Computed values

Crystal	Space group	Method	Result	measured
chalcopyrite MgSiP2	-	r²SCAN+rVV10	E_form -0.52 eV/atom	-
Sm2Zn6Ge3	P-62m	GGA-PBE	cell volume per atom 18.7 Å³ per atom	volume = 18.48 Å³/atom (diffraction)
Fe7Rh	P4/mmm	r²SCAN	cell volume per atom 12.2 Å³ per atom	-
BaSrH3Cl	P3m1	G0W0 with the Bethe-Salpeter equation (from r²SCAN)	G0W0-BSE energy of the first direct exciton 3.89 eV; calculated exciton binding energy included in the optical gap 0.28 eV	-